Calculated properties

crystal  symmetry  case  lab value  functional  remark  result
ordered Ga$_{0.625}$Al$_{0.375}$N  R3m  O substituting for N (site 3 of 8), O doping level: 4.17%  -  HSE06 hybrid DFT  doubtful: the moment doesn't fit the electron count, so bands are partly filled on this k-mesh  computed widest gap near the Fermi level 2.595 eV; computed gap between filled and empty levels 0.000 eV; net spin moment of the cell 0.556 μB; largest spin moment on one atom 0.039 μB
Hg$_2$SiS$_4$  I$\bar{4}$  -  -  N12  -  computed widest gap near the Fermi level 1.517 eV; computed gap between filled and empty levels 1.517 eV
ordered In$_{0.5}$Ga$_{0.5}$Se  P3m1  Br substituting for Se (site 4 of 4), site fraction 1/16  -  HSE03  -  computed widest gap near the Fermi level 0.853 eV; computed gap between filled and empty levels 0.000 eV
K5PdO2Br  P4/mmm  neutral K interstitial, 36-atom cell  -  DD-r²SCANH  -  computed widest gap near the Fermi level 1.230 eV; computed gap between filled and empty levels 1.185 eV; net spin moment of the cell 1 μB; largest spin moment on one atom 0.020 μB
K2NiF4-type Ca2SiO4  I4/mmm  Se substituting for O (next to 2 Si), 2.78% Se  -  RS-DDH  -  computed widest gap near the Fermi level 6.208 eV; computed gap between filled and empty levels 6.208 eV
Rb$_2$MnF$_5$  P4/mmm  neutral H interstitial, 32-site supercell  -  DFT (PBEsol)  doubtful  computed widest gap near the Fermi level 0.615 eV
NiVO$_4$  C2/c  neutral O vacancy (3-fold site), 36-site supercell  -  HISS  -  computed widest gap near the Fermi level 1.449 eV; computed gap between filled and empty levels 1.449 eV; net spin moment of the cell 8 μB; largest spin moment on one atom 1.661 μB
beta-indium(II) selenide  -  -  band gap = 1.28 eV  DD-RSH-CAM  -  computed widest gap near the Fermi level 1.521 eV; computed gap between filled and empty levels 1.521 eV
Pb3SSeTe  P3m1  neutral Pb_Te center (site 1 of 2), calculated in a cell of 36 atoms  -  N12-SX  doubtful: the moment doesn't fit the electron count, so bands are partly filled on this k-mesh  computed widest gap near the Fermi level 0.230 eV; computed gap between filled and empty levels 0.000 eV; net spin moment of the cell 1 μB; largest spin moment on one atom 0.176 μB
tetragonal PbTiO3  P4mm  Se substituting for Pb, 1 in 6  -  SCAN+rVV10  -  computed widest gap near the Fermi level 1.079 eV; computed gap between filled and empty levels 0.933 eV
AgZn$_2$InS$_4$  I$\bar{4}$2m  Se substituting for S, site fraction 1/16  undoped Ag0.5In0.5ZnS2 (alloy): optical gap = 1.95 eV (solid solution of ZnS and AgInS2)  HSE06 hybrid DFT  -  computed widest gap near the Fermi level 2.105 eV; computed gap between filled and empty levels 2.105 eV
hexagonal LiO  P63/mmc  Re substituting for Li (site 1 of 2), 1 in 16  undoped LiO (P63/mmc): optical gap = 3.0 eV (powder, 295 K, UV/Vis diffuse reflectance)  DSH  doubtful  computed widest gap near the Fermi level 4.016 eV
Pb$_2$Sn$_3$HgS$_6$  P1  neutral Sn vacancy (site 1 of 3), 36-site supercell  -  r2SCAN meta-GGA  -  computed widest gap near the Fermi level 0.388 eV; computed gap between filled and empty levels 0.388 eV
Mg$_3$CdZn$_2$S$_6$  R3m  -  -  HSE06 hybrid DFT  -  computed widest gap near the Fermi level 3.023 eV; computed gap between filled and empty levels 3.023 eV
BeCu$_2$SiS$_4$  I$\bar{4}$2m  -  -  OFR2  -  computed widest gap near the Fermi level 1.652 eV; computed gap between filled and empty levels 1.652 eV
Cd2HgSe3  R3  Al substituting for Cd (site 1 of 2), 1 in 8  -  HSE06 hybrid DFT  -  computed widest gap near the Fermi level 0.736 eV; computed gap between filled and empty levels 0.000 eV
iron trigallide  P4$_2$/mnm  -  -  HSE06 hybrid DFT  -  computed widest gap near the Fermi level 0.960 eV; computed gap between filled and empty levels 0.960 eV
SrBi$_2$ZrO$_6$  R3  Sb substituting for Bi (site 2 of 2), site fraction 1/8  -  HSE06 hybrid DFT  -  computed widest gap near the Fermi level 4.130 eV; computed gap between filled and empty levels 4.130 eV
Rb$_2$CrH$_5$  P4/mmm  Co substituting for Cr, site fraction 1/4  -  HSE06 hybrid DFT  not the ground state  computed widest gap near the Fermi level 3.115 eV; computed gap between filled and empty levels 3.115 eV; net spin moment of the cell 9 μB; largest spin moment on one atom 2.427 μB
In$_4$Al$_2$P$_5$Sb  P1  -  -  HSE06 hybrid DFT  -  computed widest gap near the Fermi level 1.305 eV; computed gap between filled and empty levels 1.305 eV
ordered Zn$_2$Sn$_{0.5}$Ge$_{0.5}$O$_4$  C2/m  neutral O vacancy (next to 1 Sn and 3 Zn), 28-site supercell  -  HSE06 hybrid DFT  -  computed widest gap near the Fermi level 2.329 eV; computed gap between filled and empty levels 2.329 eV
Cu$_2$CdGeS$_2$Te$_2$  C2  -  -  r2SCAN meta-GGA  -  computed widest gap near the Fermi level 0.405 eV; computed gap between filled and empty levels 0.405 eV
Al7SiP6As2  P1  close pair  -  DFT (PBEsol)  -  computed widest gap near the Fermi level 1.153 eV; computed gap between filled and empty levels 0.000 eV
Sn4PtS10  P-3m1  neutral Pt-on-Sn antisite (site 2 of 2), 45-atom cell  -  HSE06+D3(BJ)  -  computed widest gap near the Fermi level 1.617 eV; computed gap between filled and empty levels 1.617 eV